Computed values

formula & symmetry & system & functional & remark & result & measured \\
\hline
tetragonal Hf3 Nb1 O8 & P-4m2, no. 115 & - & MACE-MPA-0 (machine-learned potential) & without LO-TO splitting & highest optical phonon frequency at Γ 682 1/cm & - \\
monoclinic ordered Ga0.4Al0.6Sb0.4As0.6 & Cm, no. 8 & - & DFT (PBE) & - & mh* (harmonic average over directions) 0.162 m_0 & - \\
CdI2-type SnSe2 & - & -1.2% equibiaxial strain in (0001) & PBE+D3(BJ) & - & average volume per atom 25 A^3/atom & unstrained SnSe2 (P-3m1): volume = 25.73 Å³/atom (diffraction) \\
orthorhombic ordered WS0.5Se1.5 & Pmn2_1, no. 31 & - & DFT (PBEsol) & - & calculated smallest valence-to-conduction band gap at the same k-point 1.177 eV & - \\